Calculated properties

LuMnO3 (lutetium manganite) (P63cm, no. 185) was studied in GGA-PBE, where its ΔE_f equals -2.63 eV/atom.
Heusler Mn2VGa (Fm-3m, no. 225) was studied in optB88-vdW, where its ΔE_f equals -0.22 eV/atom.
Within rVV10, B20 iron monosilicide is found to have a single-crystal elastic constant C33 of 378 GPa, a single-crystal elastic constant C44 of 152 GPa and a single-crystal elastic constant C66 of 152 GPa. As measured, it has a C44 of 125.2 GPa (single crystal, 300 K).
Within r2SCAN+D4, LaNi12B6 (Cmc21, no. 36) is found to have a longitudinal sound velocity of 6.65 km s⁻¹, a shear sound velocity of 3.63 km s⁻¹ and a T_Debye of 558 K.
Within GGA-PBE, rutile-type manganese difluoride is found to have a volume per atom of 13.5 Å^3/atom. When MnF2 (P42/mnm) is measured, the volume is 13.10 Å³/atom (diffraction).
phenacite-type germanium(IV) nitride was studied in revPBE+D3, where its volume per atom equals 12.5 Å^3/atom.
Within vdW-DF2, L12 Fe3Pt (Pm-3m) is found to have a unit-cell edge length a of 3.834 Å. When it is measured, a = 3.73 Å (L1_2, ordered, below 850 C).
Within B3LYP, grossite CA2 is found to have a calculated direct band gap of 6.09 eV.
2H-MoSe2 (P63/mmc) was studied in revPBE+D3, where its K_0 equals 68 GPa. When MoSe2 (P63/mmc) is measured, the bulk modulus is 45.7 GPa.
Within HSE, Ba2YGaTe5 (Cmc21) is found to have a calculated direct band gap of 1.16 eV. As measured, it has a band gap of 1.08 eV (powder, diffuse reflectance).
fcc cesium was studied in optB86b-vdW, where its volume per atom equals 105.7 Å^3/atom. Measurements on Cs (Im-3m) find a volume of 111.66 Å³/atom (78 K, diffraction).
Within r2SCAN0, ScCl3 (scandium(III) chloride) (R-3, no. 148) is found to have a volume per atom of 27.3 Å^3/atom. Experimentally, it has a volume of 26.11 Å³/atom (293 K, diffraction).
Within r²SCAN, calcite calcium carbonate is found to have a static relative permittivity of 8.4. In experiments on it, the static permittivity is 8 (calcite, typical rounded value, at MHz to GHz).
Within r²SCAN, Mg7Si4O14(OH)2 (C2, no. 5) is found to have a rigidity modulus μ of the isotropic aggregate of 96.3 GPa, a Young's modulus (isotropic average) of 237 GPa and an isotropic Poisson ratio ν of 0.230.
Within r2SCAN+D3, P2Se5 (P21/c) is found to have a unit-cell edge length a of 6.958 Å, a lattice constant b of 20.425 Å, a unit cell dimension c of 5.778 Å and an angle between the a and c axes of 113.90 deg.
Within r2SCAN+D4, alamosite (lead metasilicate) is found to have a volume per atom of 14.8 Å^3/atom. When it is measured, the volume is 14.93 Å³/atom (diffraction).